Computed values

Q: What does HSE06 give for MnH12TeO9 (space group R3) (at a pressure of 3 GPa)?
A: The V/N is 8.7 A^3/atom.

Experimentally, unstrained RhSn2 (I4/mcm) has a volume of 19.37 Å³/atom (diffraction).
Task: estimate the PBEsol result for RhSn$_2$ (space group I4/mcm, #140) (biaxial ε$_∥$ = -1%, (110) plane).
Answer: V/N 19.2 A^3/atom